Simulation summary

compound, space group, system, functional, remark, result, experiment
RaBrF, P4/nmm, temperature: 300, "Boltzmann equation in PET-MAD, on a structure that the potential relaxed and DFT didn't", -, "mean phonon thermal conductivity κ_ph at 300 K from the Peierls-Boltzmann equation with a learned interatomic potential 0.65 W/m-K; κ_L along the highest-κ_L direction (BTE, MLIP, 300 K) 0.80 W/m-K; MLIP-BTE phonon thermal conductivity at 300 K, minimised over all directions 0.36 W/m-K; MLIP-based Boltzmann-transport lattice thermal conductivity anisotropy (highest/lowest direction) at 300 K 2.23; κ_L,avg (300 K, isotopically pure, BTE, MLIP) 0.65 W/m-K; mean relative phonon linewidth at 300 K (BTE, machine-learning potential) 7.7 %", -
BaPtN, Cmcm, -, r2SCAN meta-GGA, -, enthalpy of formation -0.6 eV/atom, -
KCaBO₃, C2/m, -, r2SCAN meta-GGA, -, high-frequency dielectric constant ε_∞ 2.75; frequency of the lowest Γ-point optical mode 85 cm^-1; highest Γ-point phonon frequency including LO–TO splitting 1331 cm^-1, -
BaSmCuS₃ (barium samarium copper sulfide), Cmcm, -, HSE06 hybrid DFT, -, enthalpy of formation -1.9 eV/atom, -
Zr₃Nb₂Si₃C, P6₃/mcm, -, r2SCAN meta-GGA, -, magnetic moment 0.0 μB/atom, -
LiCa₂AgAs₂ (lithium calcium silver arsenide), Pmc2₁, -, HSE06 hybrid DFT, -, calculated smallest direct gap 1.26 eV, -
HfZrO2Se2, R3, -, r2SCAN meta-GGA, -, mean atomic volume 16 A^3/atom, -
TlAgF₂ (thallium silver fluoride), Pmmn, -, r2SCAN meta-GGA, -, enthalpy of formation -1.5 eV/atom, -
Rb2MgGeS4, C2, -, r2SCAN+rVV10, -, ρ_calc 2.88 g/cm3; energy above the lowest-energy combination of other phases 37 meV per atom; cohesion energy 3.71 eV/atom, -
anti-CdI2-type Ti2O, P-3m1, compare: structure, RPBE, -, volume V from the Hammer–Hansen–Nørskov functional (RPBE) 12.60 A^3/atom; RPBE formation energy -1.667 eV/atom, -
PbPtF₈ (lead platinum fluoride), C2, -, r2SCAN+rVV10, -, ρ_calc 7.26 g/cm3; energy above the lowest-energy combination of other phases 28 meV per atom; cohesion energy 3.39 eV/atom, -
Ca4Bi2O, I4/mmm, -, r2SCAN+rVV10, -, highest Γ-point phonon frequency without LO–TO splitting 328 cm^-1; strongest Raman mode frequency 163 cm^-1; differential Raman cross-section per unit volume of the most intense peak above 50 cm⁻¹ 1251.7 10⁻⁹ per cm and steradian; total Raman scattering efficiency above 50 cm⁻¹ (excluding LO modes) 2568.5 10⁻⁹ per cm and steradian; Raman peak area ratio A_strongest/A_total for non-LO modes above 50 cm⁻¹ 49 %, -
SnO (tin oxide), Pbca, -, HSE06 hybrid DFT, -, calculated band gap 1.8 eV, SnO (P4/nmm): band gap 0.7 eV
SrZnOS, P6₃mc, -, r2SCAN meta-GGA, without LO-TO splitting, highest-frequency Γ mode without LO–TO splitting 618 cm^-1, -
RhAsO, P212121, -, GGA-PBE, -, ρ_calc 7.50 g/cm3; energy above the lowest-energy combination of other phases 275 meV per atom; cohesion energy 4.49 eV/atom; DOS at the Fermi level 0.11 per eV per atom, -
Rb₂GeBr₂Cl₂, Fmm2, -, r2SCAN+rVV10, -, low-frequency dielectric constant 13, -
ScIn(BO3)2, R-3, -, r2SCAN meta-GGA, -, electron effective mass m* 0.75 m_0, -
NdAsTe, Pnma, -, r2SCAN+rVV10, -, ρ_calc 7.10 g/cm3; energy above the lowest-energy combination of other phases -79 meV per atom, -
Pt₅SnP (platinum tin phosphide), P4/mmm, -, r2SCAN meta-GGA, -, enthalpy of formation -0.4 eV/atom, -
TiReB, P-62m, -, r2SCAN meta-GGA, -, ρ_calc 11.31 g/cm3; energy above the lowest-energy combination of other phases 177 meV per atom; cohesion energy 6.73 eV/atom; DOS at the Fermi level 0.70 per eV per atom, -
o-MAX TiMo₂AlC₂, -, -, GGA-PBEsol, -, clean-limit coherence length 218 nm; product λ⟨ω²⟩ of EPC constant and mean square phonon frequency 665 meV²; Fermi-surface variation of the superconducting energy gap Δ 31 %; London penetration depth λ_L in the clean limit 72 nm; electron-phonon-coupling-weighted log-average phonon energy 27.1 meV, -
YAlGe (yttrium aluminum germanide), Cmcm, -, r2SCAN meta-GGA, -, calculated band gap 0.0 eV, -
CaGeP₂S₆, P2₁, -, r2SCAN+rVV10, -, enthalpy of formation -0.8 eV/atom, -
half-Heusler LuPtSb, F4̄3m, -, r2SCAN+rVV10, -, mean atomic volume 23 A^3/atom, -